Computed values

1. (210) Rh4AgIn5 surface (space group P4/m): r2SCAN+rVV10 WF 4.38 eV
2. Be2PCl (space group Pna2_1): hybrid DFT (HSE06) mean atomic volume 18.8 Å³/atom
3. BaPbBiSbO6 (space group P2_1): DFT (r2SCAN) calculated band gap 2.49 eV
4. (11-20) Ba3MgCdSb2Te2 surface (space group R3m): r2SCAN+rVV10 specific surface energy 0.64 J/m²
5. Ca3Y3Al2 (space group Im-3m): DFT (r2SCAN) E_form -0.10 eV/atom
6. Na2GeO3 (space group Cmc21): evGW0 from r2SCAN minimum vertical QP gap in eigenvalue-only self-consistent GW with fixed W (evGW0) 6.99 eV
7. (131) Na3Sr2TaO6 surface (space group C2/m): DFT (r2SCAN) (remark: on (131), with the saddle 0.08 eV below the gas) r2SCAN E_act for surface dissociation of H2 (gas-phase initial state) 0 eV
8. LiPt2Ge (space group I4/mcm): DFT (r2SCAN) density 13.02 g cm⁻³, energy relative to competing phases 173 meV/atom, cohesion energy 4.66 eV/atom, N(E_F) 0.33 per eV per atom
9. RbY3(CN2)5 (space group C2/c): hybrid DFT (HSE06) calculated min. direct gap 4.45 eV
10. (010) Sr12PbBi5PtSc5O36 surface (space group P1): DFT (r2SCAN) (remark: may be polar) specific surface energy 1.19 J/m²
11. (10-1) NiCu16ZnGe6 surface (space group Pm), non-spin-polarized: DFT (r2SCAN) specific surface energy 1.12 J/m²
12. Li5AlTe4 (space group Pmmn): DFT (r2SCAN) splitting between the top two valence bands at the VBM 0.13 eV
13. V2MoC3 (space group C2/m), interstitial H: DFT (r2SCAN) interstitial hydrogen binding energy -1.49 eV, relaxation volume of one H interstitial 3.9 Å3, difference in total cell magnetic moment (with minus without one interstitial H atom) 0.00 μ_B
14. Zr2Nb3AlGeSi2 (space group P2_1): DFT (r2SCAN) K_0 166 GPa
15. NaMo3Si6N12 (space group P-62m): r2SCAN+rVV10, for its lowest face γ_s 0.16 J/m², work function 3.27 eV
16. (103) MnFeCo2 surface (space group P4/mmm): DFT (r2SCAN) WF 4.29 eV
17. Ni4In2RhRuO12 (space group R3): r2SCANh mean atomic volume 10.5 Å³/atom
18. Nb4O5 (space group P4_2/nmc): hybrid DFT (HSE06) calculated min. direct gap 0.90 eV, calculated E_g (with SOC) 0.87 eV
19. (100) LuIr4B4 surface (space group I4_1/acd): DFT (r2SCAN) (remark: on (100), nearest to Ir and Lu) DFT-r2SCAN energy of side-by-side CH4 dissociation products 0.35 eV
20. Ba3AgCdS3F3 (space group Pmm2): DFT (r2SCAN) calculated min. direct gap 1.84 eV
21. lithium metaborate (space group P3_121): DFT (r2SCAN) mean atomic volume 7.4 Å³/atom [experiment: LiBO2 (P21/c): volume 9.26 Å³/atom (diffraction)]
22. NiPd3 (space group P-3m1): DFT (r2SCAN) E_form -0.01 eV/atom
23. (11-20) LuHf2Os6 surface (space group R-3m): DFT (r2SCAN) WF 4.29 eV
24. stannite copper cadmium germanium selenide (space group I-42m): HSE06 with spin-orbit coupling minimum direct gap minus fundamental gap from HSE06 with spin-orbit coupling 0.00 eV, HSE06 band gap reduction due to spin-orbit coupling 0.07 eV